Simulation summary

Crystal  Space group  System  Method  Remark  Result  lab value
Cu2HgSnS2Te2  Fmm2  -  r2SCAN meta-GGA  -  volumetric mass density 6.201 g/cm3; average nearest-neighbor distance 2.456 Å; lattice constant a 8.378 Å; unit cell dimension b 8.394 Å; lattice parameter c 11.66 Å; mean interatomic distance between tellurium and its 4 nearest neighbouring atoms 2.675 Å  -
Mg5CdTeS2Se3  Pmm2  -  PET-OMat-S (machine-learned potential)  -  bulk modulus B 61 GPa  -
Sc3SnTe2  Immm  -  PET-OMAD-S (machine-learned potential)  -  bulk modulus B 68 GPa  -
zirconium palladium aluminum silicide (Zr$_{3}$PdAl$_{3}$Si$_{2}$)  P$\bar{6}$2m, hexagonal  -  DFT (PBEsol)  -  bulk modulus B 142 GPa  -
InLiNa$_{2}$Br$_{2}$Cl$_{4}$  P1, triclinic  +1.6% axial strain along [100] at fixed cross-section  r2SCAN meta-GGA  -  frequency of the lowest Γ-point optical mode (negative values denote imaginary frequencies) 49.49 1/cm; relative permittivity ε$_{r}$ (electronic contribution, averaged over directions) 2.705; static refractive index n(0) averaged over directions 1.645  -
double perovskite BiErBa$_{2}$O$_{6}$  -  -  sX-LDA  doubtful: the run may have ended in a false, metastable or unconverged electronic or spin state  net spin moment 0.31 μ_B/atom  -
TaZrO$_{4}$F  P222$_{1}$, orthorhombic  -  HSE06 hybrid DFT  -  volume 13.2 Å^3/atom  -
RhSbSe  P213  at 10 GPa  r2SCAN meta-GGA  -  calculated band gap 0.94 eV  -
gold nickel antimonide (AuNiSb)  F$\bar{4}$3m, cubic  -  DFT (PBEsol)  -  C$_{44}$ 20.92 GPa; isotropically averaged Drude plasma energy 6.816 eV; ρ$_{0λ}$ averaged over transport directions 8.523 10⁻¹⁶ Ω m²; VRH Poisson's ratio 0.416; polycrystalline longitudinal sound velocity 3.686 km/s; polycrystalline shear wave velocity 1.395 km/s  -
RbKO2  C2/c  -  DFT (PBEsol)  doubtful  harmonic mean of the directional hole effective masses 4.306 m0  -
francium potassium bromide (FrK$_{4}$Br$_{5}$)  Immm, orthorhombic  [010] axis strained uniaxially by +1.2%  r2SCAN meta-GGA  -  lattice constant a 4.750 Å; unit cell dimension b 6.979 Å; lattice parameter c 24.11 Å; volumetric mass density 3.237 g/cm3; average nearest-neighbor distance 3.313 Å; minimum first-shell distance around Fr 3.490 Å  -
V$_{3}$HfC$_{2}$N$_{2}$  P3m1, trigonal  -  HSE06 hybrid DFT  doubtful: it includes the strain energy of another functional's geometry  E$_{f}$ -0.64 eV/atom  -
ordered HfSi$_{0.5}$Ge$_{0.5}$  Pmn2$_{1}$, orthorhombic  -  PET-OMat-S (machine-learned potential)  -  E$_{f}$ -0.70 eV/atom  -
rubidium copper selenide (RbCuSe)  P6$_{3}$/mmc, hexagonal  -  DFT (PBEsol)  -  average electron effective mass 0.08 m0  -
Ag$_{2}$CaGeS$_{4}$  I222, orthorhombic  [100] axis strained uniaxially by -0.75%  r2SCAN meta-GGA  -  frequency of the lowest Γ-point optical mode (negative values denote imaginary frequencies) 50.59 1/cm  -
tetragonal yttrium dicarbide  I4/mmm, tetragonal  [110] axis strained uniaxially by -1%  r2SCAN meta-GGA  -  average strain perpendicular to the loading direction 0.132 %  -
α-mercuric sulfide  -  [0001] axis strained uniaxially by +0.75%  PET-OMAD-S+D3(BJ) (machine-learned potential)  -  volume 21.5 Å^3/atom  unstrained HgS (P3221): volume 23.55 Å³/atom (diffraction)
calcium thallium indium bromide (CaTlInBr$_{4}$)  Cm, monoclinic  -  r2SCAN+rVV10  -  volume 33.0 Å^3/atom  -
Cu$_{2}$GeSTe$_{2}$  Cm, monoclinic  -  r2SCAN meta-GGA  -  lattice constant a 6.969 Å; unit cell dimension b 12.25 Å; lattice parameter c 4.169 Å; volumetric mass density 5.670 g/cm3; average nearest-neighbor distance 2.386 Å; mean interatomic distance between sulfur and its 4 nearest neighbouring atoms 2.347 Å  -
intermetallic SrMgAu$_{2}$Ga$_{2}$  P$\bar{3}$m1, trigonal  -  r2SCAN meta-GGA  -  volume 21.4 Å^3/atom  -
wolframite-type magnesium tungsten oxide  P2/c, monoclinic  +0.8% equibiaxial strain in (001)  DD-r2SCANH  -  calculated lowest direct band-gap energy E$_{dir}$ 5.922 eV  unstrained MgWO4 (wolframite, P2/c): band gap 4.06 eV (direct, optical absorption)
boron phosphide  P$\bar{6}$m2, hexagonal  -  DFT (PBEsol)  -  density of states within about 0.2 eV of the Fermi energy 0.307 states/eV per atom; Fermi-surface average of v$_{F}$ 14.31 10⁵ m/s; energy relative to zinc blende 1226 meV per atom  -
CsLiCdS2  P3m1  -  DFT (PBEsol)  -  static ε$_{r}$ 9.5  -
Ag2HgSiSe4  Pmn21  on the lattice of Ag2HgSiS4  LC-ωPBE  -  calculated band gap 6.03 eV  -
MgCd3Se4  C2/m  -  DFT-LDA  -  density of states within about 0.2 eV of the Fermi energy 0.144 states/eV per atom  -
ordered GeS$_{0.2}$Se$_{0.6}$Te$_{0.2}$  I4mm, tetragonal  -  vdW-DF-cx  -  calculated band gap 0.32 eV  -
magnesium chromate  P2$_{1}$/c, monoclinic  constrained to the MgMoO$_{4}$ lattice  HSE06 hybrid DFT  -  average nearest-neighbor distance 1.701 Å; average distance from the Cr site to its 4 nearest neighbors 1.635 Å  -
PbHfGe$_{2}$O$_{8}$  Cmmm, orthorhombic  -  DFT-LDA  -  volume 11.0 Å^3/atom  -
LaPdGe$_{2}$Sn  I4mm, tetragonal  -  HSE06 hybrid DFT  -  bulk modulus B 89 GPa  -
Y10PN  P2/m  -  r2SCAN meta-GGA  -  minimum first-shell distance around Y 2.468 Å; d$_{max}$ from Y to its first coordination shell 3.915 Å  -
intermetallic NiAgCu$_{3}$Al$_{2}$  Cm, monoclinic  -  DFT (PBEsol)  -  volume 12.7 Å^3/atom  -
niobium monoxide  Pm$\bar{3}$m, cubic  at p = 7.5 GPa  r2SCAN meta-GGA  -  electrical resistivity at 300 K 16.2 uOhm cm  NbO (NaCl type, Pm-3m) at ambient pressure: resistivity 13 μΩ cm (300 K)